Simulation summary

Boltzmann equation in PET-MAD, on a structure that the potential relaxed and DFT didn't run on Sr2ZnAsN (space group P21/m), temperature: 300 finished: MLIP-BTE fraction of phonon thermal conductivity arising from intermode tunneling at 300 K = 3.44 %, MLIP-BTE ratio of four-phonon to total scattering for heat-conducting modes at T = 300 K = 8.5 %, phonon mean free path at 50% cumulative lattice thermal conductivity at 300 K (BTE, machine-learning potential) = 22.2 nm, MLIP lattice thermal conductivity in the a direction at 300 K from the phonon BTE = 2.96 W/m-K, lattice thermal conductivity along the b axis at 300 K from the Boltzmann transport equation with a machine-learning potential = 4.91 W/m-K, c-axis κ_lat at 300 K from Boltzmann transport with a machine-learned force field = 2.52 W/m-K
Boltzmann equation in PET-MAD, on a structure that the potential relaxed and DFT didn't run on magnesium silicon nitride (MgSiN2) (space group Pna2_1), temperature: 300 finished: MLIP-BTE fraction of phonon thermal conductivity arising from intermode tunneling at 300 K = 1.00 %, MLIP-BTE ratio of four-phonon to total scattering for heat-conducting modes at T = 300 K = 2.0 %, phonon mean free path at 50% cumulative lattice thermal conductivity at 300 K (BTE, machine-learning potential) = 179.9 nm, MLIP lattice thermal conductivity in the a direction at 300 K from the phonon BTE = 46.28 W/m-K, lattice thermal conductivity along the b axis at 300 K from the Boltzmann transport equation with a machine-learning potential = 49.79 W/m-K, c-axis κ_lat at 300 K from Boltzmann transport with a machine-learned force field = 49.56 W/m-K
Boltzmann equation in PET-OMat, on a structure that the potential relaxed and DFT didn't run on Ga2Na4Ni3O10 (space group P-1), temperature: 300 finished: MLIP-BTE fraction of phonon thermal conductivity arising from intermode tunneling at 300 K = 8.16 %, MLIP-BTE ratio of four-phonon to total scattering for heat-conducting modes at T = 300 K = 3.3 %, phonon mean free path at 50% cumulative lattice thermal conductivity at 300 K (BTE, machine-learning potential) = 20.6 nm, MLIP lattice thermal conductivity in the a direction at 300 K from the phonon BTE = 7.40 W/m-K, lattice thermal conductivity along the b axis at 300 K from the Boltzmann transport equation with a machine-learning potential = 4.80 W/m-K, c-axis κ_lat at 300 K from Boltzmann transport with a machine-learned force field = 4.70 W/m-K
Boltzmann equation in PET-MAD, on a structure that the potential relaxed and DFT didn't run on Lu2MgTe4 (space group Fd-3m), temperature: 300 finished: MLIP-BTE fraction of phonon thermal conductivity arising from intermode tunneling at 300 K = 3.42 %, MLIP-BTE ratio of four-phonon to total scattering for heat-conducting modes at T = 300 K = 9.1 %, phonon mean free path at 50% cumulative lattice thermal conductivity at 300 K (BTE, machine-learning potential) = 114.7 nm, MLIP lattice thermal conductivity in the a direction at 300 K from the phonon BTE = 3.66 W/m-K, lattice thermal conductivity along the b axis at 300 K from the Boltzmann transport equation with a machine-learning potential = 3.66 W/m-K, c-axis κ_lat at 300 K from Boltzmann transport with a machine-learned force field = 3.66 W/m-K
Boltzmann equation in PET-MAD, on a structure that the potential relaxed and DFT didn't run on α-boric oxide, temperature: 300 finished: MLIP-BTE fraction of phonon thermal conductivity arising from intermode tunneling at 300 K = 5.05 %, MLIP-BTE ratio of four-phonon to total scattering for heat-conducting modes at T = 300 K = 11.5 %, phonon mean free path at 50% cumulative lattice thermal conductivity at 300 K (BTE, machine-learning potential) = 12.3 nm, MLIP lattice thermal conductivity in the a direction at 300 K from the phonon BTE = 9.77 W/m-K, lattice thermal conductivity along the b axis at 300 K from the Boltzmann transport equation with a machine-learning potential = 9.77 W/m-K, c-axis κ_lat at 300 K from Boltzmann transport with a machine-learned force field = 4.75 W/m-K [experiment: B2O3 (amorphous): thermal conductivity 0.52 W/(m K) (298 K, hot-wire), thermal conductivity 0.58 W/(m K) (300 K)]
Boltzmann equation in PET-MAD, on a structure that the potential relaxed and DFT didn't run on zinc gallate (ZnGa2O4) (space group Fd-3m), temperature: 300, grain: 20 finished: MLIP-BTE fraction of phonon thermal conductivity arising from intermode tunneling at 300 K = 3.67 %, MLIP-BTE ratio of four-phonon to total scattering for heat-conducting modes at T = 300 K = 3.4 %, phonon mean free path at 50% cumulative lattice thermal conductivity at 300 K (BTE, machine-learning potential) = 115.4 nm, MLIP lattice thermal conductivity in the a direction at 300 K from the phonon BTE = 21.23 W/m-K, lattice thermal conductivity along the b axis at 300 K from the Boltzmann transport equation with a machine-learning potential = 21.23 W/m-K, c-axis κ_lat at 300 K from Boltzmann transport with a machine-learned force field = 21.23 W/m-K [experiment: thermal conductivity 19.46 W/(m K) (polycrystal, 295 K), thermal conductivity 22.13 W/(m K) (spinel, single crystal, 298 K)]
Boltzmann equation in PET-MAD, on a structure that the potential relaxed and DFT didn't run on MgGaAlSe4 (space group I-4), temperature: 300 finished: MLIP-BTE fraction of phonon thermal conductivity arising from intermode tunneling at 300 K = 1.00 %, MLIP-BTE ratio of four-phonon to total scattering for heat-conducting modes at T = 300 K = 7.0 %, phonon mean free path at 50% cumulative lattice thermal conductivity at 300 K (BTE, machine-learning potential) = 90.6 nm, MLIP lattice thermal conductivity in the a direction at 300 K from the phonon BTE = 7.57 W/m-K, lattice thermal conductivity along the b axis at 300 K from the Boltzmann transport equation with a machine-learning potential = 7.57 W/m-K, c-axis κ_lat at 300 K from Boltzmann transport with a machine-learned force field = 10.17 W/m-K
Boltzmann equation in PET-MAD, on a structure that the potential relaxed and DFT didn't run on chalcopyrite copper aluminum telluride, temperature: 300 finished: MLIP-BTE fraction of phonon thermal conductivity arising from intermode tunneling at 300 K = 1.09 %, MLIP-BTE ratio of four-phonon to total scattering for heat-conducting modes at T = 300 K = 17.1 %, phonon mean free path at 50% cumulative lattice thermal conductivity at 300 K (BTE, machine-learning potential) = 196.7 nm, MLIP lattice thermal conductivity in the a direction at 300 K from the phonon BTE = 10.73 W/m-K, lattice thermal conductivity along the b axis at 300 K from the Boltzmann transport equation with a machine-learning potential = 10.73 W/m-K, c-axis κ_lat at 300 K from Boltzmann transport with a machine-learned force field = 10.16 W/m-K [experiment: thermal conductivity 5.6 W/(m K) (300 K, less the electrons' part), thermal conductivity 0.032 W/(cm K) (chalcopyrite)]